At the r²SCAN level, a (0001)-oriented surface of LaTiGe3 (P63/mmc) shows a surface energy per unit area of 1.30 J/m^2. At the G0W0@r2SCAN (with r2SCAN's spin-orbit coupling added) level, CdIn4P4Se (R3m) shows a calculated G0W0+SOC direct band gap of 1.26 eV and a calculated difference between the direct and fundamental band gaps (G0W0+SOC) of 0.00 eV. According to r²SCAN, Lu7Bi8HfO32 (I4) has a calculated density of 9.90 g cm⁻³, an E_hull (compound itself excluded from the hull) of 14 meV atom⁻¹, an E_coh per atom of 5.24 eV/atom and a DOS(E_F) of 0.06 per eV per atom. At the r2SCAN+rVV10 level, Ac3SnSe2 (C2/c) shows a volume per atom of 34.3 Å3/atom. At the r²SCAN level, Zn2OS (I-42d) shows a G-modulus of 39 GPa and a Young's modulus of elasticity of 104 GPa. According to r²SCAN, MoPt3 (Pm-3m) has a calculated density of 18.35 g cm⁻³, an E_hull (compound itself excluded from the hull) of 152 meV atom⁻¹, an E_coh per atom of 5.84 eV/atom and a DOS(E_F) of 0.66 per eV per atom. At the r²SCAN level, a (010)-oriented surface of K2Cd3GeP4 (Cm) shows a surface energy per unit area of 0.41 J/m^2. According to the study of a defect (r2SCAN, against HSE06's band edges, with one trapped carrier's self-interaction removed), the point defect Ge_N in cubic BN has a defect formation energy for a midgap Fermi level, minimized over the allowed atomic chemical potentials of 11.01 eV. At the HSE level, Ba3CeCr2O9 (P-3m1) shows a calculated E_g (direct) of 2.30 eV. Experiment gives CdGa2Te4 (I-4) a volume of 31.32 Å³/atom (diffraction). According to HSE, defect chalcopyrite CdGa2Te4 has a volume per atom of 32.9 Å3/atom. At the r²SCAN level, ZnSc8In4O18 (P3) (NM calculation) shows a formation energy per atom of -2.91 eV/atom. According to r²SCAN, a (150)-oriented surface of PrNiSi2 (Cmcm) (NM calculation) has a WF of 3.88 eV.